DFT results

GeK2Se4 (space group P21/c) | strained cells' stresses (r2SCAN+rVV10) | longitudinal modulus M passed to AMSET 29 GPa
Mg2Pd (space group Fd-3m) | DFT (r2SCAN) | D_calc 4.74 g cm⁻³ | energy relative to the most stable decomposition products -5 meV/atom | atomisation energy per atom 3.04 eV atom⁻¹ | electronic DOS g(E_F) 0.36 per eV per atom
Ag2CdIn (space group Pmm2) | DFT (r2SCAN) | bandwidth of hyperbolic dispersion 0.00 eV | chroma √(a*² + b*²) 2 | lightness index L* 90 | colour coordinate a* 1 | CIE b* 2 | minimum plasma energy over polarizations 7.73 eV
RbBi2 (space group Fd-3m), (331) surface | r2SCAN+rVV10 | work function Φ 2.96 eV
defect chalcopyrite zinc aluminum telluride, temperature: 300 | hybrid DFT (HSE06) | c-axis lattice thermal conductivity at 300 K from the Boltzmann transport equation with HSE06 6.34 W/m-K
Ba2BiInSe5 (space group Cmc21) | r2SCAN+rVV10 | net magnetization 0.00 μB per atom
BiCu3Mg2O6 (space group R-3c) | HSE06 with spin-orbit coupling | electron density-of-states effective mass on the n side 1.17 m_e | calculated excess of the smallest direct bandgap over the fundamental bandgap 0.00 eV
caesium tetrachloroaurate (space group C2/c) | rev-vdW-DF2 | calculated band gap E_g 1.76 eV
wurtzite-derived Mg2N3P | DFT (r2SCAN) | D_calc 3.12 g cm⁻³ | energy relative to the most stable decomposition products -244 meV/atom | atomisation energy per atom 4.65 eV atom⁻¹
GaPSZn (space group R3m) | hybrid DFT (HSE06) | calculated band gap E_g 2.59 eV
Ta11W5 (space group Pm) | DFT (r2SCAN) | cell volume per atom 17.3 Å³/atom
SrZrO3 (space group Pnma) | r2SCAN's bands fitted to HSE06's (with spin-orbit coupling) | input bandgap (HSE06+SOC) 5.30 eV
Bi8Se7 (space group P-3m1) | r2SCAN+rVV10 | cell volume per atom 30.3 Å³/atom
As2Be2Mg (space group P-3m1) | DFT (r2SCAN) | D_calc 4.02 g cm⁻³ | energy relative to the most stable decomposition products -55 meV/atom | atomisation energy per atom 3.45 eV atom⁻¹
molybdenum(IV) telluride (space group R3m) | PBEsol, with HSE06's band energies (remark: not converged) | c-axis hole mobility (tetragonal, trigonal or hexagonal crystal) 19 cm²/Vs
ordered Mg0.8Zn0.2Se (space group R3m) | HSEsol, of the electrons alone, at long wavelengths | double refraction 0.025 | refractive index 2.151
ordered Mg0.5Zn0.5Te0.5Se0.5 (space group R3m) | r2SCAN+rVV10 | κ_L along the highest-κ direction at 300 K (r2SCAN, BTE) 14.99 W/m-K
GaTi8N4 (space group I4/m) | DFT (r2SCAN) | cell volume per atom 12.5 Å³/atom
OSnTi3 (space group Cmcm) | Eliashberg theory (on r2SCAN's linear response, with PBEsol's spin-orbit correction) | r2SCAN electronic specific heat coefficient γ, including any spin-orbit correction 15.05 mJ/(mol K²) | superconducting transition temperature from anisotropic Eliashberg theory in r2SCAN, including any correction for spin-orbit coupling 8.7 K | electron-phonon coupling parameter λ_el-ph 0.83 | isotropic Eliashberg T_c (r2SCAN, SOC-corrected where applicable) 7.6 K | relative spread of the superconducting gap over the Fermi surface (r2SCAN, with any SOC correction) 89 % | London magnetic penetration depth of the defect-free crystal (r2SCAN plus any SOC correction) 83 nm
caesium tungstate (012) (space group Pnma) | r2SCAN+rVV10 (remark: perhaps lowered by a distortion) | surface energy 0.38 J m⁻²
In3O6V (space group R-3) | DFT (r2SCAN) (remark: the magnetic order is undecided) | net magnetization 0.00 μB per atom
AlAsSZn (space group I212121) | DFT (r2SCAN) | calculated E_g^dir 1.79 eV
monobasic calcium phosphate (010) (space group P-1) | r2SCAN+rVV10 | ionization energy 7.48 eV
stillwellite-type AsBBaO5 | hybrid DFT (HSE06) | cell volume per atom 13.8 Å³/atom; vs lab value: AsBBaO5 (P31): volume 13.54 Å³/atom (diffraction)
Rh7Si6Ti4 (space group Im-3m) | isotropic Eliashberg theory in r2SCAN | isotropic Eliashberg T_c (r2SCAN, SOC-corrected where applicable) 0.0 K
RuTm6Zn5 (space group Cmmm) | DFT (r2SCAN) (remark: 4f moments left out) | net magnetization 0.00 μB per atom
O6Sn2Zr (space group P-31m) | Boltzmann equation in r2SCAN | off-diagonal fraction κ_OD/κ_L at 300 K (BTE, r2SCAN) 1.83 % | lattice thermal conductivity anisotropy ratio κ_max/κ_min at 300 K (BTE, r2SCAN) 1.13 | lowest directional κ_L at 300 K (r2SCAN, phonon BTE) 15.59 W/m-K | mean relative phonon linewidth at 300 K (r2SCAN) 1.1 % | mean κ_lat at T = 300 K obtained by solving the phonon Boltzmann equation with r2SCAN force constants 16.98 W/m-K
Zn2SnGeP4 (space group I-4) | r2SCAN's bands fitted to HSE06's (with spin-orbit coupling) | input bandgap (HSE06+SOC) 1.89 eV
Li3V4O12 (space group P1) | DFT (r2SCAN) | lowest optical phonon frequency 85 cm^-1
HfSc2Se4 (space group Cmmm), temperature: 1200 | PET-MAD | thermal expansion anisotropy (α_max − α_min along the cell axes) from 300 K to 1200 K in MD with a universal potential 1.4 ppm/K
As2Hg (0001) (space group P-3m1) | r2SCAN+D4 | surface energy 0.16 J m⁻²
ordered Mg0.4Cd0.2Zn0.4Te (space group I-4m2) | Boltzmann equation in r2SCAN+rVV10 | off-diagonal fraction κ_OD/κ_L at 300 K (BTE, r2SCAN) 2.10 % | lattice thermal conductivity anisotropy ratio κ_max/κ_min at 300 K (BTE, r2SCAN) 1.71 | lowest directional κ_L at 300 K (r2SCAN, phonon BTE) 3.79 W/m-K | mean fractional phonon linewidth at T = 300 K from r²SCAN Boltzmann transport calculations 1.22 % | mean phonon thermal conductivity κ_ph at 300 K calculated using r2SCAN with van der Waals corrections 5.6 W/m-K